* Ag₂O₄W (space group Pnn2): DFT-r2SCAN (remark: without LO-TO splitting) top optical phonon 890 cm⁻¹ [experimental value: Ag2O4W (Fd-3m): highest zone-centre phonon = 912 cm⁻¹ (powder, micro-Raman)]
* rocksalt CaS (space group Fm3̄m): BEEF-vdW (remark: without LO-TO splitting) top optical phonon 206 cm⁻¹ [experimental value: highest zone-centre phonon = 229 cm⁻¹ (single crystal, infrared reflection)]
* CoSb₃ skutterudite: vdW-DF2 (remark: without LO-TO splitting) top optical phonon 210 cm⁻¹ [experimental value: highest zone-centre phonon = 275 cm⁻¹ (infrared reflectivity)]
* delafossite CuLaO₂: DFT (LDA) (remark: without LO-TO splitting) top optical phonon 674 cm⁻¹ [experimental value: highest zone-centre phonon = 652 cm⁻¹ (3-layer polytype, powder, Raman)]
* orthorhombic MnO₃Tb: PBEsol, harmonic, on the crystal relaxed again in that (remark: without LO-TO splitting) top optical phonon 539 cm⁻¹ [experimental value: highest zone-centre phonon = 644.4 cm⁻¹ (orthorhombic perovskite, single crystal, 300 K, far-infrared reflectivity)]
* AlC₃Ta₄ MAX phase: RPBE (remark: without LO-TO splitting) top optical phonon 660 cm⁻¹ [experimental value: highest zone-centre phonon = 685 cm⁻¹ (α, highest Raman-active mode, E1g, Raman spectroscopy)]
* rock-salt SnTe (space group Fm-3m): SCAN (remark: negative for an imaginary frequency, so the structure is unstable in this method; without LO-TO splitting) top optical phonon -55 cm⁻¹ [experimental value: zone-centre TO phonon = 3.2 meV (rock salt, 4 K)]
* rocksalt CrN (space group Fm3̄m): RPBE (remark: without LO-TO splitting) top optical phonon 505 cm⁻¹ [experimental value: CrN (Fm-3m): highest zone-centre phonon = 403 cm⁻¹ (film, 300 K, far-infrared ellipsometry)]
* Ti2InC (space group P63/mmc): r²SCAN+D4 (remark: without LO-TO splitting) top optical phonon 637 cm⁻¹
* rhombohedral Bi₂Te₃: AM05 (remark: it relaxed far from the starting structure; without LO-TO splitting) top optical phonon 145 cm⁻¹ [experimental value: highest zone-centre phonon = 134 cm⁻¹ (single crystal, 298 K, A1g Raman mode, bulk, Raman spectroscopy)]
* EuPd₂Si₂ (space group I4/mmm): revPBE+D3 (remark: without LO-TO splitting) top optical phonon 415 cm⁻¹ [experimental value: highest zone-centre phonon = 339 cm⁻¹ (tetragonal ThCr2Si2-type, single crystal, 300 K, Raman scattering)]
* orthorhombic K₂O₄S: revPBE+D3 (remark: without LO-TO splitting) top optical phonon 1118 cm⁻¹ [experimental value: highest zone-centre phonon = 1146 cm⁻¹ (powder, Raman)]
* kalininite (Cr₂S₄Zn): BEEF-vdW (remark: without LO-TO splitting) top optical phonon 361 cm⁻¹
* MgAl2O4 spinel (space group Fd-3m): optB88-vdW (remark: without LO-TO splitting) top optical phonon 746 cm⁻¹ [experimental value: highest zone-centre phonon = 768 cm⁻¹ (cubic spinel, single crystal, confocal Raman)]
* CsCl-type BrTl (space group Pm3̄m): optB86b-vdW (remark: without LO-TO splitting) top optical phonon 44 cm⁻¹ [experimental value: zone-centre TO phonon = 43 cm⁻¹ (infrared reflectivity oscillator fit)]
* NNaO₂ (space group Imm2): PBE0 (remark: without LO-TO splitting) top optical phonon 1429 cm⁻¹ [experimental value: highest zone-centre phonon = 1327 cm⁻¹ (powder, Raman)]
* CdTe: BEEF-vdW (remark: without LO-TO splitting) top optical phonon 127 cm⁻¹ [experimental value: highest zone-centre phonon = 141 cm⁻¹ (Raman scattering)]
* Mg2Si (space group Fm-3m): rev-vdW-DF2 (remark: without LO-TO splitting) top optical phonon 275 cm⁻¹ [experimental value: highest zone-centre phonon = 266.9 cm⁻¹ (300 K, infrared-active TO mode)]
* CdO (space group Fm3̄m): B3LYP (remark: without LO-TO splitting) top optical phonon 227 cm⁻¹ [experimental value: highest zone-centre phonon = 262 cm⁻¹ (rocksalt, infrared measurements)]
* 312 MAX phase C₂GeTi₃: r²SCANh (remark: without LO-TO splitting) top optical phonon 691 cm⁻¹ [experimental value: highest zone-centre phonon = 664 cm⁻¹ (highest Raman-active mode, A1g, Raman spectroscopy)]
* spinel Ga₂O₄Zn: optB86b-vdW (remark: without LO-TO splitting) top optical phonon 676 cm⁻¹ [experimental value: highest zone-centre phonon = 714 cm⁻¹ (Raman)]
* F₆Rb₂Zr (space group P3̄m1): r²SCAN, harmonic (remark: without LO-TO splitting) top optical phonon 577 cm⁻¹
* rocksalt ClLi: HSEsol (remark: without LO-TO splitting) top optical phonon 204 cm⁻¹ [experimental value: ClLi (Fm-3m): highest zone-centre phonon = 201 cm⁻¹ (film, far-infrared transmission)]
* Te₂W (space group Pmn2₁): RPBE (remark: it relaxed far from the starting structure; without LO-TO splitting) top optical phonon 231 cm⁻¹
* t-Na₃S₄Sb: rev-vdW-DF2 (remark: without LO-TO splitting) top optical phonon 371 cm⁻¹
* CuAs2O4 (space group P42/mbc): DFT (LDA) (remark: without LO-TO splitting) top optical phonon 767 cm⁻¹ [experimental value: highest zone-centre phonon = 806.4 cm⁻¹ (tetragonal trippkeite (schafarzikite type), 295 K, Raman spectroscopy)]
* Nb3Br8 (space group R-3m): rVV10 (remark: without LO-TO splitting) top optical phonon 291 cm⁻¹ [experimental value: highest zone-centre phonon = 310 cm⁻¹ (300 K, polarized Raman scattering)]
* AlCNb₂ MAX phase: B3LYP (remark: without LO-TO splitting) top optical phonon 626 cm⁻¹
* CsCl-type ITl (space group Pm3̄m): revPBE+D3 (remark: D3 may have made this false; too near zero to be told from an imaginary frequency; without LO-TO splitting) top optical phonon 4 cm⁻¹ [experimental value: zone-centre TO phonon = 52 cm⁻¹ (CsCl type)]
* cubic SrF2 (space group Fm-3m): revTPSS (remark: without LO-TO splitting) top optical phonon 277 cm⁻¹ [experimental value: highest zone-centre phonon = 383 cm⁻¹ (fluorite, 300 K)]
* ZnCr2O4 (space group Fd-3m): MS2 (remark: without LO-TO splitting) top optical phonon 691 cm⁻¹ [experimental value: highest zone-centre phonon = 688 cm⁻¹ (cubic spinel, single crystal, 300 K, Raman scattering)]
* NiO₄W (space group P2/c): BEEF-vdW (remark: without LO-TO splitting) top optical phonon 824 cm⁻¹ [experimental value: highest zone-centre phonon = 892 cm⁻¹ (monoclinic wolframite, single crystal, 300 K, polarized Raman scattering)]